Simulation summary

YPd2Al intermetallic (space group P63/mmc), external pressure of 12 GPa | HSE12 | calculated band gap 0.00 eV
CdAgCuSiSe2Te2 (space group P1) | PBEsol | shear modulus (Hill average) 19.16 GPa | Young's modulus (Hill average) 51.62 GPa | highest zone-centre vibration of the computed cell 377.4 cm⁻¹ | energy of mixing from Cu2CdSiSe2Te2 and Ag2CdSiSe2Te2 in the C2 structure 0.222 meV/atom | Poisson's ratio (Hill average) 0.347 | longitudinal speed of sound in a polycrystal 3.754 km/s
Bi4Sb2S3 (space group P-3m1) | r²SCAN+D3(BJ) | calculated smallest direct gap 0.832 eV
LiNa2SbSe4 (space group I-4), fixed Na2LiPSe4 cell | r2SCAN | lowest optical phonon at the zone centre (negative if imaginary) 19.95 cm⁻¹ | mean electronic relative permittivity 5.475 | long-wavelength refractive index (mean over directions) 2.340
strontium lutetium silver selenide (SrLuAgSe3) (space group Cmcm) | PBEsol | bulk modulus 52 GPa
In3PSb2 (space group Pmm2) | PET-OMat-S (machine-learned potential) | elastic Debye temperature 210.9 K
2H-tungsten disulfide, +2% strain applied along the [1-100] axis | r²SCAN+D3(BJ) | calculated smallest direct gap 1.787 eV; vs observed: WS2 (P63/mmc): smallest direct gap = 1.97 eV (roughly, as the A exciton's energy, at an unstated temperature, by spectroscopic ellipsometry, on exfoliated multilayer flakes)
barium strontium hafnium sulfide (Ba3SrHf2S8) (space group C2) | HSE06 | calculated band gap 3.93 eV
Ti3Cu2 intermetallic (space group I4/mmm), fixed Zr3Cu2 cell | HSE12s+SOC | density of states within about 0.2 eV of the Fermi level 0.958 states/eV per atom
ordered HgSe0.6Te0.4 (space group Imm2) | Stillinger-Weber (force field) | shear modulus (Hill average) 16.61 GPa | Young's modulus (Hill average) 44.62 GPa | Poisson's ratio (Hill average) 0.343 | longitudinal speed of sound in a polycrystal 2.912 km/s | transverse speed of sound in a polycrystal 1.423 km/s | elastic Debye temperature 152.7 K
AgAuSe2 (space group C2/m) | r²SCAN+SOC | volume 23.3 Å³ per atom
scandium titanium boride (ScTiB4) (space group P6/mmm) | r2SCAN | formation energy -1.02 eV per atom
Au2MgSiSSe3 (space group Cm) | PBEsol | lowest optical phonon at the zone centre (negative if imaginary) -39.35 cm⁻¹
lithium barium gallium antimonide (LiBaGaSb2) (space group I-4m2) | HSE06 | calculated smallest direct gap 0.284 eV
niobium ruthenium silicide (NbRu3Si4) (space group R3) | LDA | density of states within about 0.2 eV of the Fermi level 0.543 states/eV per atom
iridium indium oxide (IrInO4) (space group I41md) | r²SCAN+D3(BJ)-ATM+SOC | density of states within about 0.4 eV of the Fermi level 0.468 states/eV per atom
HfMo2Si6 (space group C222) | PBEsol (remark: doubtful) | electron-phonon coupling constant λ 0.263 | electrons' mean free path at 300 K 7.563 nm
rhenium gallium carbide (Re2GaC) (space group R3m) | r2SCAN | density 15.22 g/cm³ | mean distance to the nearest neighbour 2.281 Å | lattice constant a 2.853 Å | lattice constant c 21.10 Å | mean distance from the Re site to its 3 nearest neighbours 2.141 Å
strontium yttrium fluoride (SrY2F8) (space group C2/m), -0.5% strain applied along the [001] axis | GLLB-SC | calculated smallest direct gap 12.83 eV
Mg2Co3Ga intermetallic (space group R-3m) | PBEsol | lowest optical phonon at the zone centre (negative if imaginary) 145.8 cm⁻¹
WRuCoNi (space group Pmmm), +3% biaxial strain in the (001) plane, other dimensions held | PBEsol+DMFT | largest lasting moment of a d shell in the paramagnet 0.481 μB | largest instantaneous moment of a d shell 1.540 μB | mass enhancement of the quasiparticles 1.633
ordered In0.25Al0.75As (space group Amm2) | r2SCAN | calculated band gap 1.58 eV
magnesium cadmium mercury selenide (MgCd2HgSe4) (space group I-42m) | PBEsol (remark: doubtful: two programs disagree under PBEsol) | lattice thermal conductivity along the c axis at 300 K 2.022 W/(m K) | long-wavelength refractive index (mean over directions) 2.817
Sr2OPo (space group P4/nmm) | r2SCAN | formation energy -2.38 eV per atom
ordered Mg0.75Zn0.25O (space group C2/m), external pressure of 1.5 GPa | HSEsol | calculated band gap 5.11 eV
Al4P2AsSb (space group Pmm2), at 1 GPa | PBE0-1/3 | calculated band gap 2.19 eV
AuGdSTe (space group R-3m) | rVV10 (remark: without LO-TO splitting) | highest zone-center phonon 258 cm⁻¹
TaNi5 intermetallic (space group F-43m), +2.4% strain applied along the [111] axis | PBEsol | volume 11.6 Å³ per atom
tungsten aluminum oxide (WAlO4) (space group Cmmm) | r²SCAN-L | volume 10.0 Å³ per atom; vs observed: WAlO4 (C2/m): volume = 9.78 Å³/atom (diffraction)
SrAgZn intermetallic (space group P4/nmm) | LDA (remark: doubtful: it includes the strain energy of another functional's geometry) | formation energy -0.20 eV per atom
Te4Sb3AsBr4 (space group Cm) | LDA | volume 30.3 Å³ per atom
B4AsP3 (space group P63mc) | r2SCAN | mean lattice thermal conductivity at 300 K 252.8 W/(m K) | lattice thermal conductivity across the c axis at 300 K 264.0 W/(m K) | lattice thermal conductivity along the c axis at 300 K 230.5 W/(m K) | mean lattice thermal conductivity at 300 K with a single isotope of each element 264.8 W/(m K)